Calculated properties

| Compound | Symmetry | System | experiment | Method | Remark | Result |
|---|---|---|---|---|---|---|
| InGaAlAs3 | P3m1 | - | - | TASK | - | effective mass of electrons 0.09 m0 |
| NV | No. 109 | - | NV (Fm-3m): volume = 8.79 Å³/atom (diffraction) | hybrid DFT (HSE06) | - | volume per atom 8.3 Å3/atom |
| Al2Se4Zn | No. 111 | - | - | DFT (PBEsol) | without LO-TO splitting | top zone-centre optical mode 403 cm^-1 |
| ordered Mg0.5Zn0.5S0.75Se0.25 | No. 156 | - | - | SCAN | - | formation enthalpy -1.27 eV atom⁻¹ |
| AsCu4Pd | No. 216 | - | - | DFT (r2SCAN) | - | formation enthalpy 0.09 eV atom⁻¹ |
| AlN | No. 194 | - | - | hybrid DFT (HSE06) | doubtful: it includes the strain energy of another functional's geometry | relative energy vs. the wurtzite polymorph 329.6 meV atom⁻¹ |
| AlCV2 | No. 166 | - | AlCV2 (P63/mmc): formation enthalpy = -188.3 kJ/mol (298 K, from measured equilibrium temperature) | DFT (PBEsol) | - | formation enthalpy -0.49 eV atom⁻¹ |
| MoTa3W2 | No. 10 | - | - | RPA@r2SCAN | - | formation enthalpy -0.04 eV atom⁻¹ |
| GaNbO4 | C2/m | +4.5% biaxial strain in the (010) plane, other dimensions held | - | DFT (r2SCAN) | - | theoretical bandgap energy 4.03 eV |
| ScRhNiLi | F-43m | on the lattice of ScRhNiZn | - | DFT (r2SCAN) | without LO-TO splitting | top zone-centre optical mode 410 cm^-1 |
| CdCl2 | No. 164 | - | CdCl2 (R-3m): volume = 24.94 Å³/atom (diffraction) | r2SCAN+D3(BJ) | - | volume per atom 24.7 Å3/atom |
| AgAsIn2S2 | No. 119 | - | - | DFT (PBEsol) | - | arithmetic mean of the Voigt and Reuss shear moduli 18.74 GPa; Hill Young's modulus E_H 50.91 GPa; elastic stiffness coefficient c11 95.15 GPa; elastic stiffness coefficient c12 35.24 GPa; elastic stiffness coefficient c13 51.28 GPa; elastic stiffness coefficient c33 72.99 GPa |
| Cu2HgSeSnTe3 | No. 8 | - | - | DFT (r2SCAN) | - | density of states within about 0.2 eV of the Fermi energy 0.061 states/eV per atom; arithmetic mean of the Voigt and Reuss shear moduli 20.53 GPa; Hill Young's modulus E_H 54.33 GPa; ν_VRH 0.323; aggregate compressional wave velocity V_P 3.465 km s⁻¹; transverse sound velocity v_t of the polycrystalline aggregate 1.772 km s⁻¹ |
| Ti4Zn | No. 139 | +1.2% biaxial strain parallel to (100) | - | AM05 | - | density of states within about 0.2 eV of the Fermi energy 1.179 states/eV per atom; E(ε) − E(0) 2.682 meV atom⁻¹; mean in-plane stress (negative in compression) 2.305 GPa |
| MgLaNi2Bi2 | P-3m1 | - | - | hybrid DFT (HSE06) | - | elastic stiffness coefficient c33 111.9 GPa; elastic stiffness coefficient c44 31.59 GPa; ν_VRH 0.329; aggregate compressional wave velocity V_P 3.692 km s⁻¹; transverse sound velocity v_t of the polycrystalline aggregate 1.863 km s⁻¹; θ_D from elastic constants 224.2 K |
| Zr4GaSiC2 | P-6m2 | - | - | hybrid DFT (HSE06) | - | B_0 150 GPa |